With HSE06@PBE, we obtain for rhombohedral KLiBi2O6 in R32 (-1% uniaxial deformation along [1-100]) a computed bandgap energy of 0.9 eV.
Calculations on C40 CrSi2 in P6222 (at 4.5 GPa) with r2SCAN meta-GGA yield a unit-cell edge length a of 4.337 Å, a c of 6.279 Å, a ρ of 5.269 g/cm³, an average nearest-neighbour interatomic distance of 2.438 Å, a minimum distance from Si to its nearest neighbors of 2.437 Å and a distance from Si to its farthest first-shell neighbor of 2.508 Å. In the lab, CrSi2 (C40, P6222) at ambient pressure shows a density of 4910 kg/m³. In the lab, CrSi2 (γ hP9, P6222) at ambient pressure shows a = 4.42 Å.
Calculations on tetragonal Sn2ZrTiO6 in P4mm with SCAN yield a hole effective mass (harmonic mean over directions) of 0.545 m0.
With MACE-MPA-0 (machine-learned potential), we obtain for hexagonal TaWCrC in P-6m2 a volume of 13 Å^3/atom.
With GGA-PBE, we obtain for rhombohedral YAlSe3 in R3c a ΔE_f of -1.3 eV/atom.
With PET-OMat-S (machine-learned potential), we obtain for trigonal ZnCdHgSe3 in P3m1 an elastic tensor component C44 of 15.92 GPa, a Hill-averaged Poisson ratio of 0.331, an isotropic aggregate V_P of 3.378 km/s, a transverse acoustic velocity v_T in polycrystalline form of 1.699 km/s and a Debye temperature Θ_D from the average sound velocity of 186.8 K.
With GGA-PBEsol, we obtain for TiIn in P4/mmm (+1.5% uniaxial strain along [100], other dimensions held) a DOS near E_F (about ±0.2 eV) of 0.800 states/eV per atom, an average v_F of 3.686 10⁵ m/s, a strain energy per atom of 1.601 meV per atom and a uniaxial stress (tension positive) of 2.815 GPa.
With PBE+D3(BJ), we obtain for orthorhombic CuBiSCl2 in Cmcm a distance from Bi to its farthest first-shell neighbor of 3.124 Å.
With SCAN, we obtain for monoclinic PbSi2 in Cm a DOS near E_F (about ±0.4 eV) of 0.193 states/eV per atom.
Calculations on tetragonal Ta2O5 in I4/mmm with HSE06@PBE yield a computed bandgap energy of 3.4 eV. Experiment gives Ta2O5 (phase not stated) a band gap of 4.0 eV (approximate).
With revPBE, we obtain for tetragonal SrCuOF in P4/nmm a volume of 14 Å^3/atom.
With r2SCAN meta-GGA, we obtain for an atomically thin sheet of ZrPtS2Se2 (biaxial strain ε_∥ = +0.75%) (remark: doubtful) an electron affinity χ of 4.9 eV.
With GGA-PBEsol, we obtain for trigonal HgTe in P3_221 (+2% biaxial (0001) strain at constant perpendicular cell length) (remark: without LO-TO splitting) a top zone-centre optical mode of 165 1/cm. Measurements on HgTe (zinc blende, F-43m) find a highest zone-centre phonon of 116 cm⁻¹ (film, 1.5 K, resonant Raman scattering).
With r2SCAN meta-GGA, we obtain for monoclinic IrNi3Si4 in Pm a unit-cell edge length a of 5.194 Å, a b-axis length of 3.357 Å, a c of 5.784 Å, a ρ of 7.915 g/cm³, an average nearest-neighbour interatomic distance of 2.304 Å and a β (conventional cell) of 90.02 degrees.
With GGA-PBEsol, we obtain for cubic ordered Mg0.75Cd0.25S in P-43m ((111) biaxial strain, ε = -1.5%) (remark: without LO-TO splitting) a top zone-centre optical mode of 353 1/cm.
Calculations on orthorhombic HfSi2O6 in C222 (shear strain of +3.6% between the [100] and [010] directions) with PET-OMat-S (machine-learned potential) yield a strain energy per atom of 1.519 meV per atom and a shear stress τ of 0.860 GPa.